Nb₄Mo₃Pt in Pmmm, +3% biaxial strain in the (001) plane
functional: DFT (PBEsol)
mean atomic volume: 17 Å3/atom

Sn₄TiS₄Se₆ in P3m1
functional: r²SCAN+rVV10
mean atomic volume: 24 Å3/atom

SrSn₃S₄ in R3̄m
functional: DFT-LDA
mean atomic volume: 24 Å3/atom

TaPt₂Se₄Te₂ in C2/m
functional: rVV10
mean atomic volume: 25 Å3/atom

Ni2SnSb in R-3m
functional: MS-PBEl
mean atomic volume: 17 Å3/atom

Nowotny–Juza lithium zinc phosphide, at 3 GPa
functional: DFT-LDA
mean atomic volume: 14 Å3/atom
measured: LiZnP (F-43m) at ambient pressure: volume = 16.08 Å³/atom (diffraction)

TiV₂Ir in P4₂/mmc
functional: PET-OMat-S (machine-learned potential)
mean atomic volume: 14 Å3/atom

MgBe2SeS2 in Cc, +2.4% uniaxial strain along [001]
functional: CHGNet 0.3.0+D3(BJ) (machine-learned potential)
mean atomic volume: 17 Å3/atom

Mg₂CoAg in P4/mmm
functional: DFT (PBEsol)
mean atomic volume: 15 Å3/atom

PbLaNaSeTe₂ in Cmcm
functional: r2SCAN meta-GGA
mean atomic volume: 32 Å3/atom

LiCuGa₂Se₄ in I4̄2m
functional: PET-OMat-S (machine-learned potential)
mean atomic volume: 23 Å3/atom

In3SbP3As in Amm2
functional: GAM
remark: doubtful: it relaxed to a cell whose proportions differ from the given one's by over 8%
mean atomic volume: 28 Å3/atom

SnSiO₄ in Cmmm, -1.5% biaxial strain in the (001) plane
functional: DFT-LDA
mean atomic volume: 10 Å3/atom

MgLu₃O in Pm3̄m, +3% biaxial strain in the (111) plane
functional: PET-OMAD-S (machine-learned potential)
mean atomic volume: 21 Å3/atom

BaCaS₂ in R3̄m
functional: DFT (PBEsol)
mean atomic volume: 27 Å3/atom

TaNiSi in F4̄3m, at 20 GPa
functional: DFT (PBEsol)
mean atomic volume: 14 Å3/atom